DFT results

When D022 TiAl3 in I4/mmm is calculated with r2SCAN meta-GGA, the volume is 15.6 Å³ per atom.
When half-Heusler IrTiSb in F-43m, no. 216 (-2.4% [110] uniaxial strain) is calculated with AM05, the volume is 18.7 Å³ per atom.
When monoclinic PdCo4Ni in P2/m, no. 10 is calculated with HSE06 hybrid DFT, the volume is 12.7 Å³ per atom.
When tetragonal AuIrSr4 in P4/mmm, no. 123 is calculated with DFT (PBEsol), the volume is 32.7 Å³ per atom.
We ran MS-PBEl on tetragonal Pt3YP in P4mm, no. 99 (-3% (001) biaxial strain) and found that its volume is 16.5 Å³ per atom.
We ran revTPSS on Ti2Pt3Ga in P4/mmm and found that its volume is 15.2 Å³ per atom.
We ran DFT (PBEsol) on NiWO4 in P2/c (-1% biaxial strain in the (001) plane) (remark: not the ground state) and found that its volume is 10.3 Å³ per atom. When unstrained NiWO4 (P2/c) is measured, the volume is 10.65 Å³/atom (diffraction).
When orthorhombic ordered Zn0.5Cd0.5Se0.25Te0.75 in Amm2, no. 38 is calculated with DFT (PBEsol), the volume is 29.4 Å³ per atom.